First-principles data

Ga₂AlAsSb₂ (Imm2), -3% biaxial (001) strain at constant perpendicular cell length / DFT (r2SCAN) / mean nearest-neighbour distance: 2.519 Å / shortest Ga–neighbor distance in the first coordination shell: 2.468 Å / maximum distance from Ga to its first-shell neighbors: 2.581 Å
K₂Ti₆V₂O₁₇ (C2/m) / DFT (r2SCAN) / magnetic moment: 0.1 μB/atom
CdZnS₂ (Pmn2₁) / HSE06@PBE / calculated Eg: 2.4 eV
tetragonal zirconium dioxide / PET-OMAD-S (machine-learned potential) / atomic volume: 11 Å³/atom; vs expt.: volume 11.13 Å³/atom (diffraction)
NbMoTe3 (P21/m), on the lattice of NbMoSe3 / DFT-PBE / near-Fermi-level density of states (DOS, window half-width ≈ 0.2 eV): 0.526 states/eV per atom
Ge2Sb2Te5 (R3m) / rev-vdW-DF2 / E_f: -0.1 eV/atom; vs expt.: Ge2Sb2Te5 (layered tetradymite-like, P-3m1): formation enthalpy -96.16 kJ/mol (298 K, silver-saturated, extrapolated from 455-505 K, EMF of galvanic cells)
cristobalite-type boron phosphate, biaxial ε∥ = +2.25%, (001) plane / MACE-MPA-0+D3(BJ) (machine-learned potential) / atomic volume: 11 Å³/atom; vs expt.: unstrained BPO4 (I-4): volume 10.38 Å³/atom (diffraction)
ThCu₂H₂ (P6/mmm) / r2SCAN+rVV10 / near-Fermi-level density of states (DOS, window half-width ≈ 0.2 eV): 0.461 states/eV per atom
Hg₄SSeTe₂ (P3m1) / Stillinger-Weber (force field) / Hill shear modulus: 16.26 GPa / modulus of elasticity (Hill average): 43.91 GPa / elastic modulus C11: 70.09 GPa / elastic modulus C12: 38.84 GPa / elastic modulus C13: 35.86 GPa / elastic modulus C33: 77.35 GPa
Ti₂SiGe (C2/m), biaxial ε∥ = -2.4%, (001) plane / r2SCAN+rVV10 / calculated Eg: 0.0 eV
YInN₂ (P4/nmm), biaxial ε∥ = +1.5%, (001) plane / MACE-MPA-0+D3(BJ) (machine-learned potential) / atomic volume: 14 Å³/atom
Ru₄GeSi₃ (R3) / DFT-PBEsol / K0: 221 GPa
Ga2Al2N3P (Cm), +1.2% uniaxial strain along [010] / MACE-MPA-0 (machine-learned potential) / elastic strain energy: 0.965 meV per atom / uniaxial stress (+ tensile, − compressive): 1.899 GPa
WMo3Te8 (Pmm2) / DFT (LDA) / calculated Eg (direct): 0.822 eV
LuGaAl₂O₆ (R3), biaxial ε∥ = +1.2%, (10-10) plane / DFT-PBE / elastic strain energy: 2.687 meV per atom / mean in-plane stress σ∥ (positive = tensile): 3.605 GPa
TiSi₅N₈ (I-4) / B3LYP / calculated Eg: 4.6 eV
CrBr2 (P42/mnm) / rev-vdW-DF2 / largest on-site spin moment: 3.681 Bohr magnetons
CdZnSSe (P3m1), +2.4% [0001] uniaxial strain / DFT (LDA) (remark: without LO-TO splitting) / highest Γ-point phonon frequency: 274 cm-1
V₃Mn₃Sn₂ (P-6m2) / revPBE / near-Fermi-level density of states (DOS, window half-width ≈ 0.2 eV): 0.893 states/eV per atom / spin polarisation in the vicinity of the Fermi level: 6.34 % / largest on-site spin moment: 1.596 Bohr magnetons
6H-zinc sulphide, -4.5% [0001] uniaxial strain / PET-OMAD-S (machine-learned potential) / elastic strain energy: 14.97 meV per atom / uniaxial stress (+ tensile, − compressive): -5.416 GPa
Ti4Si3Ge (P2/m), +0.5% biaxial strain in the (001) plane / PET-OMat-S (machine-learned potential) / elastic strain energy: 0.385 meV per atom / mean in-plane stress σ∥ (positive = tensile): 0.778 GPa
GST124, two-dimensional (2D) nanosheet / HSE03 (remark: doubtful) / valence band maximum below the vacuum level: 4.5 eV
SbGaSe2Te (P3m1) / DFT (r2SCAN) / near-Fermi-level density of states (DOS, window half-width ≈ 0.4 eV): 0.214 states/eV per atom
Pt₂Zn₃ (P6₃/mmc) / SevenNet-0 (machine-learned potential) / E_f: -0.3 eV/atom
HgBe₂S₃ (P6₃mc) / DFT (r2SCAN) (remark: doubtful: it includes the strain energy of another functional's geometry) / E_f: -0.7 eV/atom
La2RuAlO6 (R-3), -1.5% uniaxial strain along [0001], other dimensions held / LDA (VWN) / near-Fermi-level density of states (DOS, window half-width ≈ 0.2 eV): 0.470 states/eV per atom / spin polarisation in the vicinity of the Fermi level: -74.31 % / largest on-site spin moment: 0.592 Bohr magnetons
KLaHf2O6 (Amm2) / GW (G0W0@PBEsol) / calculated Eg (direct): 5.913 eV
magnesium metagermanate (C2/m), biaxial ε∥ = +2%, (001) plane / rigid-ion Morse (force field) / atomic volume: 11 Å³/atom; vs expt.: unstrained MgGeO3 (C2/c): volume 10.88 Å³/atom (293 K, diffraction)
STO (P6₃/mmc) / CHGNet 0.3.0 (machine-learned potential) / atomic volume: 13 Å³/atom; vs expt.: SrTiO3 (Pm-3m): volume 11.85 Å³/atom (diffraction)
AlTiNbO₆ (P4₂nm), +2% [110] uniaxial strain / DFT-PBEsol / elastic strain energy: 4.694 meV per atom / uniaxial stress (+ tensile, − compressive): 7.567 GPa
InAlPSb (Pmm2) / PET-OMat-S (machine-learned potential) (remark: without LO-TO splitting) / highest Γ-point phonon frequency: 352 cm-1
B20 cobalt monosilicide / DFT-PBEsol / atomic volume: 11 Å³/atom